formula, symmetry, case, functional, result, measured
phosphorus tribromide, No. 173, +0.5% biaxial strain in the (0001) plane, r2SCAN+D3(BJ), lattice parameter a 6.681 Å; c-axis lattice parameter 6.932 Å; density 3.355 g/cm^3; average nearest-neighbor distance 2.238 Å; minimum first-shell coordination distance d_min of Br 2.238 Å; d_max from Br to its first coordination shell 2.238 Å, unstrained PBr3 (Pnma): density = 3.47 g/cm³ (from unit cell)
Pt2Ge, No. 194, -, DFT-PBEsol, lattice parameter a 4.194 Å; c-axis lattice parameter 6.003 Å; density 16.80 g/cm^3; average nearest-neighbor distance 2.564 Å, -
Ga2Al3As5, No. 160, -4.5% biaxial strain in the (10-10) plane, DFT-PBE, lattice parameter a 4.106 Å; c-axis lattice parameter 47.44 Å; density 4.454 g/cm^3; average nearest-neighbor distance 2.415 Å; minimum first-shell coordination distance d_min of Al 2.410 Å; d_max from Al to its first coordination shell 2.468 Å, -
zirconium diselenide, No. 164, -1% uniaxial strain along [1-100], PBE+D3(BJ), lattice parameter a 3.707 Å; c-axis lattice parameter 6.024 Å; density 5.735 g/cm^3; average nearest-neighbor distance 2.674 Å; minimum first-shell coordination distance d_min of Se 2.674 Å; d_max from Se to its first coordination shell 2.681 Å, "unstrained ZrSe2 (1T trigonal, P-3m1): a = 3.771, c = 6.128 Å (powder X-ray diffraction refinement); unstrained ZrSe2 (P-3m1): density = 5.47 g/cm³"
Pb2HfSnO6, Pmm2, -, DFT-PBEsol, lattice parameter a 4.097 Å; length of lattice vector b 8.147 Å; c-axis lattice parameter 4.155 Å; density 9.671 g/cm^3; average nearest-neighbor distance 2.131 Å; minimum first-shell coordination distance d_min of Sn 2.016 Å, -
face-centered cubic gold, -, at 4 GPa, DFT-PBEsol, lattice parameter a 4.053 Å; density 19.65 g/cm^3; average nearest-neighbor distance 2.866 Å; minimum first-shell coordination distance d_min of Au 2.866 Å; d_max from Au to its first coordination shell 2.866 Å; volume change -2.109 %, "Au (ccp, Fm-3m) at ambient pressure: density = 19.32 g/cm³ (293 K); Au (fcc, Fm-3m) at ambient pressure: a = 4.08 Å"
MnMoN2, No. 187, -, DFT-PBEsol, lattice parameter a 2.816 Å; c-axis lattice parameter 10.50 Å; density 8.234 g/cm^3; average nearest-neighbor distance 2.069 Å; minimum first-shell coordination distance d_min of N 2.039 Å; d_max from N to its first coordination shell 2.133 Å, -
Ba3C, No. 193, -, DFT-PBE, lattice parameter a 7.782 Å; c-axis lattice parameter 7.370 Å; density 3.643 g/cm^3; average nearest-neighbor distance 2.816 Å; minimum first-shell coordination distance d_min of Ba 2.816 Å; d_max from Ba to its first coordination shell 2.816 Å, -
KLiMn3O6, No. 5, at 4 GPa, DFT-PBEsol, lattice parameter a 5.310 Å; length of lattice vector b 8.364 Å; c-axis lattice parameter 5.658 Å; density 4.204 g/cm^3; average nearest-neighbor distance 1.949 Å; minimum first-shell coordination distance d_min of O 1.857 Å, -
PtNi7Ge7Si, No. 8, +0.8% biaxial strain in the (001) plane, DFT-PBEsol, lattice parameter a 11.62 Å; length of lattice vector b 6.964 Å; c-axis lattice parameter 5.320 Å; density 8.811 g/cm^3; average nearest-neighbor distance 2.335 Å; minimum first-shell coordination distance d_min of Ge 2.312 Å, -
HfVSiGe, Pmm2, +2.4% biaxial strain in the (001) plane, DFT-PBEsol, lattice parameter a 3.033 Å; length of lattice vector b 8.521 Å; c-axis lattice parameter 4.977 Å; density 8.525 g/cm^3; average nearest-neighbor distance 2.649 Å; minimum first-shell coordination distance d_min of Hf 2.863 Å, -
WMoS3Te, No. 156, -1.5% biaxial strain in the (0001) plane, PBE+D3(BJ), lattice parameter a 3.182 Å; c-axis lattice parameter 12.59 Å; density 7.578 g/cm^3; average nearest-neighbor distance 2.452 Å; minimum first-shell coordination distance d_min of Mo 2.386 Å; d_max from Mo to its first coordination shell 2.699 Å, -
CoCu, P-6m2, -, DFT-PBEsol, lattice parameter a 2.457 Å; c-axis lattice parameter 4.162 Å; density 9.344 g/cm^3; average nearest-neighbor distance 2.457 Å; minimum first-shell coordination distance d_min of Co 2.457 Å; d_max from Co to its first coordination shell 2.518 Å, -
Sc2TiSiO7, No. 8, -3.6% biaxial strain in the (001) plane, DFT-PBE, lattice parameter a 6.233 Å; length of lattice vector b 8.456 Å; c-axis lattice parameter 5.167 Å; density 3.447 g/cm^3; average nearest-neighbor distance 1.778 Å; minimum first-shell coordination distance d_min of O 1.618 Å, -
Gd3Ge2Si3, No. 190, -, PBE+U, lattice parameter a 6.746 Å; c-axis lattice parameter 8.566 Å, -
Ga3AlB2P6, No. 8, -, DFT-PBE, lattice parameter a 6.342 Å; length of lattice vector b 11.00 Å; c-axis lattice parameter 6.374 Å; density 3.510 g/cm^3; average nearest-neighbor distance 2.143 Å; lattice parameter β (conventional cell) 109.3 degrees, -